DFT results

Within r²SCAN, the BeAl₂GeN₄(110) surface (space group I4̄2m, tetragonal) is found to have a surface energy σ of 2.4 J/m2.
Within HSE06, ErCl₃ (space group C2/m, monoclinic) (remark: 4f levels left out) is found to have a theoretical energy band gap of 6.3 eV.
SrLaFe₉Pt₃InSb₃₆ (space group P3, trigonal) was studied in r²SCAN, where its modulus of elasticity in shear equals 66 GPa and its elastic modulus equals 160 GPa.
MnCoSi₃ (space group Pbcn, orthorhombic) was studied in r²SCAN, where its magnetization M equals 0.0 μB per atom.
Within r²SCAN+rVV10, the InSbS₃(001) surface (space group Pnma, orthorhombic) is found to have an ionization potential (IP) of 6.2 eV.
Within r²SCAN, SnP (space group Cmcm, orthorhombic) is found to have a r.m.s. velocity on the Fermi surface of 11.13 10⁵ m/s, an a-axis plasma frequency of 8.59 eV, a b-axis plasma frequency of 1.67 eV and an intraband plasma frequency for c-axis polarisation of 8.67 eV.
YNiSb (space group F-43m) (temperature: 300) was studied in Boltzmann equation in PET-MAD, on a structure that the potential relaxed and DFT didn't, where its coherence fraction κC/κL at 300 K (MLIP, BTE) equals 1.61 %, its relative weight of the four-phonon channel in the scattering of phonons that carry heat, from MLIP-based Boltzmann transport at 300 K equals 7.8 %, its Λ50 at 300 K (phonon BTE, MLIP) equals 20.0 nm, its lattice thermal conductivity κa at 300 K (Boltzmann transport, ML potential) equals 6.93 W m⁻¹ K⁻¹, its BTE-calculated LTC along the b axis at 300 K using a machine-learning force field (MLFF) equals 6.93 W m⁻¹ K⁻¹ and its c-axis κ_lat at 300 K from Boltzmann transport with a machine-learned force field equals 6.93 W m⁻¹ K⁻¹. In experiments on it, the thermal conductivity is 2.3 W/(m K) (300 K, lattice part).
Ti10SiO22 (space group C2) was studied in r²SCANh, where its magnetization M equals 0.0 μB per atom.
TlCuO (space group C2/c, monoclinic) was studied in r²SCAN+U, where its incompressibility equals 16 GPa.
Within r²SCAN+rVV10, the (111) surface of OF2 (space group Aea2) is found to have a surface energy σ of 0.1 J/m2.
Within r²SCAN+D4, ZrAt₂ (space group P6₃/mmc, hexagonal) is found to have a modulus of elasticity in shear of 16 GPa and an elastic modulus of 40 GPa.
Within r²SCAN, TaBO₄ (space group I4₁/amd, tetragonal) (temperature: 300, grain: 20) is found to have a lattice thermal conductivity along the most conductive direction at 300 K (BTE, r2SCAN) of 52.03 W m⁻¹ K⁻¹, an isotope-pure κph at T = 300 K, averaged over directions (BTE, r2SCAN) of 46.25 W m⁻¹ K⁻¹, a four-phonon contribution to the total scattering rate of heat-carrying phonons at 300 K (BTE, r2SCAN) of 2.3 %, a cutoff MFP giving half of the total lattice thermal conductivity at 300 K by the BTE with the r2SCAN meta-GGA of 191.5 nm, a κL along a at 300 K (BTE, r2SCAN) of 43.12 W m⁻¹ K⁻¹ and a phonon thermal conductivity along b at 300 K from r²SCAN Boltzmann transport calculations of 43.12 W m⁻¹ K⁻¹.
CaHfV₂O₈ (space group I4̄, tetragonal) was studied in r²SCAN, where its theoretical density equals 5.57 g/cm^3, its energy relative to the most stable decomposition products equals 12 meV per atom and its cohesive energy Ec equals 6.44 eV/atom.
Zr₃C₂Cl₂ (space group P3̄m1, trigonal) was studied in PBEsol, where its incompressibility equals 38 GPa.
Rh6Sn5Bi (space group P3) was studied in r²SCAN, where its modulus of elasticity in shear equals 52 GPa and its elastic modulus equals 140 GPa.
NiCuGa4 (space group P4/mmm) was studied in r²SCAN, where its formation energy equals -0.2 eV/atom.
Within r²SCAN+U, BaNi₇Al₄Ti₂O₁₈ (space group P1̄, triclinic) is found to have an incompressibility of 167 GPa.
Within r²SCAN, Sr₄Be₂GeSi₃O₁₄ (space group Cm, monoclinic) is found to have an ε_inf of 2.87, a lowest Γ-point optical vibrational wavenumber of 73 cm⁻¹ and a highest phonon frequency at Γ with the non-analytical term correction of 1066 cm⁻¹.
Ni₂Ir₃TaO₁₂ (space group Cmmm, orthorhombic) (gap: HSE06, wavelength: 193, period: 100, width: 30, height: 150) was studied in r²SCAN, with independent particles, where its optical constant n of the film at a wavelength of 193 nm equals 1.95 and its film extinction coefficient at 193 nm equals 1.37.
AgBi(CO₃)₂ (space group R3m, rhombohedral) was studied in rev-vdW-DF2, where its volume per atom equals 12 Å^3/atom.
FeAlO₄H₂ (space group Pm, monoclinic) (temperature: 300, grain: 20) was studied in Boltzmann equation in PET-OMat, on a structure that the potential relaxed and DFT didn't, where its coherence fraction κC/κL at 300 K (MLIP, BTE) equals 1.79 %, its relative weight of the four-phonon channel in the scattering of phonons that carry heat, from MLIP-based Boltzmann transport at 300 K equals 3.7 %, its Λ50 at 300 K (phonon BTE, MLIP) equals 22.3 nm, its lattice thermal conductivity κa at 300 K (Boltzmann transport, ML potential) equals 11.56 W m⁻¹ K⁻¹, its BTE-calculated LTC along the b axis at 300 K using a machine-learning force field (MLFF) equals 15.97 W m⁻¹ K⁻¹ and its c-axis κ_lat at 300 K from Boltzmann transport with a machine-learned force field equals 10.78 W m⁻¹ K⁻¹.
Ga₆Se₅S₄ (space group Pmmn, orthorhombic) was studied in r²SCAN with independent particles and HSE06's gap, at long wavelengths, where its Δn(ω→0) in the IPA equals 0.098 and its static refractive index in the independent-particle approximation equals 2.43.
TaW₃ (space group Immm, orthorhombic) was studied in r²SCAN, where its r.m.s. velocity on the Fermi surface equals 8.87 10⁵ m/s, its a-axis plasma frequency equals 6.55 eV, its b-axis plasma frequency equals 6.53 eV and its intraband plasma frequency for c-axis polarisation equals 6.33 eV.
InAlAs2 (space group R3m) (carriers: holes) was studied in PBEsol, with the gap widened to HSE06's, where its electronic part of the relative permittivity after widening the bandgap to that of HSE06 equals 9.9 and its static relative permittivity εr with the bandgap opened to match HSE06 equals 12.2.
Within PBEsol, TiNbN₂ (space group P6₃/mmc, hexagonal) is found to have a modulus of elasticity in shear of 179 GPa and an elastic modulus of 452 GPa.
Within r²SCAN, SrLa₃Te₄ (space group Pm3̄m, cubic) is found to have a formation energy of -1.9 eV/atom.
Within r²SCANh, CsMg₆Al₅Te₁₄ (space group P1, triclinic) is found to have a volume per atom of 34 Å^3/atom.
Nb₃S₂ (space group I4/mmm, tetragonal) was studied in rev-vdW-DF2, where its theoretical density equals 6.65 g/cm^3, its energy relative to the most stable decomposition products equals 72 meV per atom and its electronic density of states at the Fermi level N(EF) equals 0.42 per eV per atom.
Within an independent-particle absorption spectrum (r²SCAN, shifted to HSE06's gap), Ca₂Hf₅O₁₂ (space group C2, monoclinic) is found to have a theoretical offset of the absorption edge above Eg of 0.27 eV, a birefringence at 589 nm of 0.127 and a RI at 589 nm of 2.01.
Sc₄SbSeBr₄ (space group P3m1, trigonal) was studied in r²SCAN, where its formation energy equals -1.6 eV/atom.
Be₄B₆O₁₂S (space group I4̄3m, cubic) was studied in r²SCAN, where its incompressibility equals 207 GPa.
Ge₅S₁₈ (space group P2, monoclinic) was studied in r²SCAN, where its ε_inf equals 4.56.